With r2SCAN, we obtain for Li$_4$Ba$_3$Sb$_4$ (space group Immm) a magnetic moment of 0.0 Bohr magnetons per atom. Calculations on K$_3$Ag$_3$Bi$_2$ (space group R$\bar{3}$m) with r2SCAN+rVV10 yield an electron DOS mass of 0.49 m0, an electron effective mass in the lightest direction of 0.17 m0, an effective electron mass m$_n$* in the direction of largest mass of 5.22 m0, an interband spacing to the next-higher band at the electron band edge of 1.08 eV, a hole DOS mass of 4.41 m0 and a smallest principal effective mass of holes of 0.49 m0. Calculations on fergusonite LaNbO4 (space group C2/c) with r2SCAN yield a frequency of the highest optical mode at q = 0 neglecting LO–TO splitting of 803 cm^-1, a position of the strongest Raman peak between 120 and 400 cm⁻¹ of 321 cm^-1, a Raman efficiency of the most intense line between 120 and 400 cm⁻¹ of 260.0 10⁻⁹ per cm and steradian, a differential Raman cross-section per unit volume summed over all non-LO lines between 120 and 400 cm⁻¹ of 705.2 10⁻⁹ per cm and steradian and an area of the dominant Raman band in the 120–400 cm⁻¹ window normalised to the whole-spectrum area of 19 %. As measured, it has a highest zone-centre phonon of 803 cm⁻¹ (at room temperature, by Raman spectroscopy, on a polycrystal). Calculations on Ra$_2$CuCd (space group R3m) with isotropic Eliashberg theory in PBEsol yield an isotropic Eliashberg T$_c$ of 0.0 K. Calculations on Li$_2$NiGa (space group F$\bar{4}$3m) with PBEsol yield a lowest principal resistivity ρ$_{min}$ at 300 K (phonon scattering only) of 7.86 μΩ-cm, a ρ$_{max}$/ρ$_{min}$ over crystal directions of 1.00, a resistivity due to phonon scattering at 77 K, calculated with Ziman's formula of 1.12 μΩ-cm, a phonon-limited (1/ρ)(dρ/dT) at T = 300 K of 0.38 % per K, a Drude relaxation time at 300 K of 13.3 fs and an unscreened plasma energy ħω_p calculated with the PBEsol functional of 6.85 eV. Calculations on Ho3Mg2Sb4 (space group R-3m) with r2SCAN (remark: 4f levels left out) yield a calculated band gap of 0.0 eV. With PBEsol, we obtain for KYGe$_4$ (space group R$\bar{3}$m) a lowest principal resistivity ρ$_{min}$ at 300 K (phonon scattering only) of 33.28 μΩ-cm, a ρ$_{max}$/ρ$_{min}$ over crystal directions of 16.89, a resistivity due to phonon scattering at 77 K, calculated with Ziman's formula of 7.90 μΩ-cm, a phonon-limited (1/ρ)(dρ/dT) at T = 300 K of 0.36 % per K, a Drude relaxation time at 300 K of 16.2 fs and an unscreened plasma energy ħω_p calculated with the PBEsol functional of 2.50 eV. Calculations on SbAsO$_4$ (space group I4$_1$) with r2SCAN yield a mass density of 5.57 g/cm³ and a crystal binding energy relative to isolated atoms of 4.09 eV per atom. Calculations on HfSe$_3$ (space group P2$_1$/m) with r2SCAN+D4 yield a mean atomic volume of 24 A^3/atom. With PBE, we obtain for NaCuH$_3$ (space group Pm$\bar{3}$m) an E$_f$ of 0.0 eV per atom. Calculations on HoIn$_9$ (space group Cmmm) with r2SCAN yield a mean atomic volume of 25 A^3/atom. Calculations on Th$_2$SiO$_6$ (space group C2) with HSE06 yield a calculated smallest direct gap of 6.41 eV. With r2SCAN, we obtain for RbSnBr3 (space group Imma) a high-frequency dielectric constant of 5.21. With PBEsol with the coupling to phonons, we obtain for TaV2Os (space group F-43m) a Sommerfeld coefficient of 5.85 mJ/(mol K²). With r2SCAN+rVV10, we obtain for TiCu$_2$Si$_2$ (space group I4/mmm) a mass density of 5.76 g/cm³, a crystal binding energy relative to isolated atoms of 4.87 eV per atom and an electronic density of states at the Fermi level N(E$_F$) of 0.219 per eV per atom. Calculations on In4GeSiS4 (space group P21/m) with HSE06 yield a calculated band gap of 1.6 eV.